First-principles data

DFT (PBEsol) gives an atomically thin sheet of ScTeI a computed E_g (direct) of 1.702 eV.

PBE0@PBE predicts that an atomically thin sheet of Pb2SSe has a computed E_g (direct) of 2.303 eV.

rVV10 predicts that trigonal Rb2PtF6 in P-3m1 ([11-20], [1-100] shear strain component = +0.75%) has a computed E_g (direct) of 2.581 eV.

DFT (PBEsol) predicts that an atomically thin sheet of MoS2 (lattice fixed to that of MoSe2) has a computed E_g (direct) of 1.380 eV.

When SrTiO3 (cubic perovskite) is measured, the smallest direct gap is 3.75 eV (298 K, Gamma-Gamma). GW (G0W0 from PBE) gives rhombohedral SrTiO3 in R3m a computed E_g (direct) of 4.219 eV.

DFT (PBE) gives tetragonal Ge2ZrTiO6 in P4/mmm (at p = 4 GPa) a computed E_g (direct) of 1.542 eV.

In experiments on unstrained PbTe (rocksalt, Fm-3m), the smallest direct gap is 0.32 eV (300 K). GW (G0W0 from PBEsol) predicts that rock-salt PbTe in Fm-3m (-2% biaxial strain in the (001) plane) has a computed E_g (direct) of 0.937 eV.

HSE06@PBE gives monoclinic W4S5Se3 in Pm (+3% (001) biaxial strain, out-of-plane dimension fixed) a computed E_g (direct) of 1.605 eV.

HSE06@PBE predicts that tetragonal MgLaInO4 in I4mm has a computed E_g (direct) of 3.139 eV.

DFT (PBE) predicts that cubic SnSiO4 in F-43m (remark: doubtful) has a computed E_g (direct) of 2.811 eV.

HSEsol gives an atomically thin sheet of GeSe (uniaxially strained by +4.8% along a shortest lattice vector) (remark: doubtful: the k-points may have missed a band edge, or a crossing of bands) a computed E_g (direct) of 1.324 eV.

HSE06 hybrid DFT gives monoclinic NaInI2O6 in Pc (remark: doubtful: the cell's symmetry or starting geometry may have kept it from a lower structure) a computed E_g (direct) of 2.045 eV.

In the lab, Nb2O5 (orthorhombic, Pbam) shows a band gap of 3.5 eV. HSE06@PBE gives orthorhombic Nb2O5 in Pbam a computed E_g (direct) of 4.525 eV.

In experiments on unstrained Tl2SnSe3 (Pnma), the band gap is 1.3 eV. HSE06@PBE predicts that triclinic Tl2SnSe3 in P-1 (lattice fixed to that of K2SnSe3) has a computed E_g (direct) of 1.749 eV.

Experimentally, GaP0.5As0.5 (alloy, F-43m) has a smallest direct gap of 2.04 eV (polycrystal, 1e+17 carriers per cm³, 300 K, electroreflectance). GW (G0W0 from PBEsol) predicts that Ga2PAs in Cm has a computed E_g (direct) of 1.611 eV.

RPBE gives orthorhombic KLaHf2O6 in Pmm2 a computed E_g (direct) of 3.837 eV.

When BN (hexagonal (layered), P63/mmc) is measured, the smallest direct gap is 6.42 eV (film, 300 K, photocurrent excitation spectroscopy). MS2 gives w-BN in P63mc a computed E_g (direct) of 8.964 eV.

PBE+D3(BJ) predicts that monoclinic GaTaS2Se2 in Pm (remark: doubtful: the gap is so narrow that the bands may be crossed or inverted) has a computed E_g (direct) of 0.101 eV.

As measured, LaLuO3 (perovskite, Pnma) has an optical gap of 5.6 eV. HSE03 predicts that trigonal LaLuO3 in P3m1 has a computed E_g (direct) of 5.799 eV.

HSE06@PBE predicts that SiSe2 in Ibam (+1.5% biaxial strain in the (100) plane, other dimensions held) has a computed E_g (direct) of 2.797 eV.

HSE06@PBE gives HgMg2S2Se in Imm2 a computed E_g (direct) of 2.282 eV.

In the lab, unstrained TiS3 (P21/m) shows a band gap of 1.07 eV (optical absorption). PBE+D3(BJ) gives TiS3 in P21/m (+0.75% biaxial strain in the (001) plane) a computed E_g (direct) of 0.326 eV.

DFT-LDA gives orthorhombic In2GaP3 in Imm2 a computed E_g (direct) of 0.751 eV.

Experiment gives unstrained CdTe (β, F-43m) a band gap of 1.44 eV (300 K). HSE06 hybrid DFT predicts that zinc-blende CdTe in F-43m (+0.5% uniaxial strain along [111]) has a computed E_g (direct) of 1.388 eV.